Calculated properties

According to PBE0, B35 FeGe has a local spin moment on Fe of 2.90 Bohr magnetons. In experiments on it, the ordered moment is 1.67 μB (hexagonal, for Fe, 4.2 K).

According to HSE06+D3, FeCr2O4 (Fd-3m) (remark: D3 may have made this false) has a local spin moment on Fe of 3.30 Bohr magnetons and a local spin moment on Cr of 2.45 Bohr magnetons.

According to r2SCAN, LuFe2O4 (R-3m) has a local spin moment on Fe of 3.55 Bohr magnetons.

According to LAK, L12 Fe3Pt (Pm-3m) has a local spin moment on Fe of 3.25 Bohr magnetons and a local spin moment on Pt of 0.45 Bohr magnetons. In experiments on it, the ordered moment is 2.7 μB (Cu3Au type, for Fe, 4.2 K, atomically ordered) and the ordered moment is 0.5 μB (ordered fcc, for Pt).

According to r2SCAN+rVV10, L12 FePt3 has a local spin moment on Fe of 3.60 Bohr magnetons and a local spin moment on Pt of 0.16 Bohr magnetons. When FePt3 (Pm-3m) is measured, the ordered moment is 3.3 μB (for Fe, neutron diffraction).

According to r2SCAN+D3, Fe2B2O5 (P-1) (remark: D3 may have made this false) has a local spin moment on Fe of 3.38 Bohr magnetons.

According to revPBE+D3, Ba2BiFeS5 (Pnma) has a local spin moment on Fe of 3.22 Bohr magnetons. In experiments on Ba2BiFeS5 (Pnma), the ordered moment is 3.78 μB (orthorhombic Pnma, for Fe, neutron powder diffraction).

At the r2SCAN+U level, M-type hexaferrite SrFe12O19 shows a local spin moment on Fe of 3.96 Bohr magnetons and a local spin moment on O of 0.38 Bohr magnetons.

At the HSE06+D3 level, FeTe2O5Br (P21/c) (remark: D3 may have made this false) shows a local spin moment on Fe of 3.96 Bohr magnetons. In experiments on it, the ordered moment is 4.02 μB (single crystal, for Fe, amplitude of incommensurate modulated moment, combined 1.8 K and 5 K data, neutron diffraction).

According to r2SCAN+D4, rock-salt FeO has a local spin moment on Fe of 3.41 Bohr magnetons. Experimentally, it has an ordered moment of 4.03 μB (for Fe, for the composition Fe₀.₉₉O, at 8 K, by neutron diffraction, on a powder).

According to BEEF-vdW, Fe2BP3O12 (P63/m) has a local spin moment on Fe of 3.81 Bohr magnetons.

At the AM05 level, bcc Fe shows a local spin moment on Fe of 2.15 Bohr magnetons. When it is measured, the ordered moment is 2.18 μB (for Fe, net of 3d and 4s parts, neutron diffraction).

According to r2SCAN+D3, CuAl2-type Fe2B has a local spin moment on Fe of 2.42 Bohr magnetons. When Fe2B (I4/mcm) is measured, the ordered moment is 1.9 μB (tetragonal CuAl2-type, for Fe).

At the r2SCAN level, Fe2MnGa (Fm-3m) shows a local spin moment on Fe of 2.63 Bohr magnetons and a local spin moment on Mn of 3.49 Bohr magnetons.

According to B3LYP, NdFeO3 (Pnma) (remark: 4f moments left out) has a local spin moment on Fe of 3.92 Bohr magnetons. Experiment gives NdFeO3 (Pnma) an ordered moment of 4.57 μB (for Fe, 43 K).

At the PBE level, calcite-type FeBO3 shows a local spin moment on Fe of 3.72 Bohr magnetons. Experiment gives it an ordered moment of 4.7 μB (for Fe, 77 K).

At the HSE06+D3 level, TbFeO3 (Pnma) (remark: 4f moments left out) shows a local spin moment on Fe of 3.96 Bohr magnetons. In experiments on TbFeO3 (Pnma), the ordered moment is 4.8 μB (for Fe, 1.5 K, neutron diffraction).

According to r2SCAN+rVV10, FeOCl (Pmmn) has a local spin moment on Fe of 3.73 Bohr magnetons.

According to HSEsol, ε-FeSi (P213) has a local spin moment on Fe of 1.88 Bohr magnetons.

At the rVV10 level, fayalite (Fe2SiO4) shows a local spin moment on Fe of 3.32 Bohr magnetons. When it is measured, the ordered moment is 3.9 μB (olivine, for Fe, Fe II site, neutron diffraction).

At the rVV10 level, L12 FePd3 (Pm-3m) shows a local spin moment on Fe of 3.30 Bohr magnetons and a local spin moment on Pd of 0.36 Bohr magnetons. Experiment gives FePd3 (Pm-3m) an ordered moment of 2.73 μB (Cu3Au type, for Fe, 300 K, neutron diffraction and magnetization) and an ordered moment of 0.51 μB (Cu3Au type, for Pd, ordered state).

According to PBE+U, cubanite (CuFe2S3) (Pnma) has a local spin moment on Fe of 3.36 Bohr magnetons. Experiment gives it an ordered moment of 3.2 μB (for Fe, roughly).

At the optB88-vdW level, B2 FeAl shows a local spin moment on Fe of 0.69 Bohr magnetons. In experiments on it, the ordered moment is 0 μB (for Fe).

At the vdW-DF3-opt2 level, iron pyrite (FeS2) shows a local spin moment on Fe of 0.00 Bohr magnetons.

According to r2SCAN, D03-ordered Fe3Al has a local spin moment on Fe of 2.64 Bohr magnetons. As measured, Fe3Al (Fm-3m) has an ordered moment of 2.14 μB (for Fe, Fe I site).

At the r2SCAN+D4 level, frohbergite (FeTe2) shows a local spin moment on Fe of 0.00 Bohr magnetons.

At the HSE06 level, filled skutterudite CaFe4Sb12 shows a local spin moment on Fe of 2.18 Bohr magnetons.

At the PBEsol level, La4FeSb2S10 (Pbcm) shows a local spin moment on Fe of 2.90 Bohr magnetons.

According to PBE0, Bi2Fe4O9 (Pbam) has a local spin moment on Fe of 3.99 Bohr magnetons and a local spin moment on O of 0.18 Bohr magnetons. Measurements on Bi2Fe4O9 (Pbam) find an ordered moment of 3.73 μB (single crystal, for Fe, 15 K, single-crystal neutron diffraction).

At the BLYP level, barium hexaferrite (BaFe12O19) shows a local spin moment on Fe of 3.56 Bohr magnetons and a local spin moment on O of 0.43 Bohr magnetons. Measurements on it find an ordered moment of 4.27 μB (single crystal, for Fe, 4 K, single-crystal neutron diffraction).

At the PBE+D3 level, kagome Fe3Sn2 (R-3m) shows a local spin moment on Fe of 2.12 Bohr magnetons. In the lab, Fe3Sn2 (R-3m) shows an ordered moment of 2.1 μB (single crystal, for Fe, 5 K, saturation magnetization per Fe).

At the revPBE+D3 level, KFeO2 (Pbca) shows a local spin moment on Fe of 3.22 Bohr magnetons. When it is measured, the ordered moment is 3.91 μB (for Fe, neutron powder diffraction).